- NaYNiRuO₆ [P2₁]: r²SCAN+U max. atomic moment 1.60 Bohr magnetons, saturation magnetic polarisation Js 0.00 T
- CuZn(OH)₄ [Pm]: r²SCAN+rVV10 max. atomic moment 0.69 Bohr magnetons, saturation magnetic polarisation Js 0.00 T, energy of the lowest non-ferromagnetic order relative to the ferromagnetic state -4 meV per magnetic atom
- Sr₂TaNbO₆ [P4/mcc]: r2SCAN (remark: the magnetic order is undecided) max. atomic moment 0.07 Bohr magnetons, saturation magnetic polarisation Js 0.01 T, absolute DOS spin polarization at EF 1 %, energy of the lowest non-ferromagnetic order relative to the ferromagnetic state -2 meV per magnetic atom
- Ca₂V₃O₅ [P4₂/m]: r2SCAN max. atomic moment 2.16 Bohr magnetons, saturation magnetic polarisation Js 0.00 T, energy of the lowest non-ferromagnetic order relative to the ferromagnetic state -216 meV per magnetic atom
- KFeH3 [P63/mmc]: r2SCAN (remark: the magnetic order is undecided) max. atomic moment 1.95 Bohr magnetons, saturation magnetic polarisation Js 0.39 T, absolute DOS spin polarization at EF 47 %, energy of the lowest non-ferromagnetic order relative to the ferromagnetic state 2 meV per magnetic atom
- Co₃In₂Sn [P6/mmm]: r2SCAN max. atomic moment 1.62 Bohr magnetons, saturation magnetic polarisation Js 0.00 T, absolute DOS spin polarization at EF 0.0 %, energy of the lowest non-ferromagnetic order relative to the ferromagnetic state -10 meV per magnetic atom
- Ag₂ScVS₄ [C2/m]: r2SCAN max. atomic moment 1.78 Bohr magnetons, saturation magnetic polarisation Js 0.14 T, energy of the lowest non-ferromagnetic order relative to the ferromagnetic state 0.0 meV per magnetic atom
- Cs₃Fe₂I₂Cl₇ [C2/m]: r²SCAN+U+rVV10 max. atomic moment 3.91 Bohr magnetons, saturation magnetic polarisation Js 0.00 T, energy of the lowest non-ferromagnetic order relative to the ferromagnetic state -117 meV per magnetic atom
- LuCrSe₃ [Cmcm]: r2SCAN max. atomic moment 2.90 Bohr magnetons, saturation magnetic polarisation Js 0.33 T, energy of the lowest non-ferromagnetic order relative to the ferromagnetic state 7 meV per magnetic atom
- K₂CuCoO₄ [I4̄]: r2SCAN max. atomic moment 2.82 Bohr magnetons, saturation magnetic polarisation Js 0.40 T, energy of the lowest non-ferromagnetic order relative to the ferromagnetic state 66 meV per magnetic atom
- FeCoSn [P6₃/mmc]: PBE max. atomic moment 2.66 Bohr magnetons, saturation magnetic polarisation Js 0.90 T, absolute DOS spin polarization at EF 63 %, energy of the lowest non-ferromagnetic order relative to the ferromagnetic state 20 meV per magnetic atom; vs experiment: saturation moment per atom 0.98 μB (polycrystal, 5 K, SQUID magnetometry)
- Mn₂VO₄ [C2/c]: r2SCAN (remark: the magnetic order is undecided) max. atomic moment 3.92 Bohr magnetons, saturation magnetic polarisation Js 0.00 T, energy of the lowest non-ferromagnetic order relative to the ferromagnetic state -46 meV per magnetic atom
- SmCuO3 [Pnma]: r2SCAN (remark: 4f moments left out) max. atomic moment 0.75 Bohr magnetons, saturation magnetic polarisation Js 0.00 T, energy of the lowest non-ferromagnetic order relative to the ferromagnetic state -125 meV per magnetic atom
- Gadox (GOS): r2SCAN max. atomic moment 6.86 Bohr magnetons, saturation magnetic polarisation Js 0.00 T, energy of the lowest non-ferromagnetic order relative to the ferromagnetic state -6 meV per magnetic atom; vs experiment: ordered moment 6.78 μB (powder, for Gd, 1.8 K, magnetisation plateau above 12 T)
- Cs9Mn2Te4Cl5 [I4/mmm]: r²SCAN+rVV10 max. atomic moment 4.33 Bohr magnetons, saturation magnetic polarisation Js 0.00 T, energy of the lowest non-ferromagnetic order relative to the ferromagnetic state -97 meV per magnetic atom
- Ni₉As [P4/m]: PBE max. atomic moment 0.56 Bohr magnetons, saturation magnetic polarisation Js 0.37 T, absolute DOS spin polarization at EF 64 %, energy of the lowest non-ferromagnetic order relative to the ferromagnetic state 12 meV per magnetic atom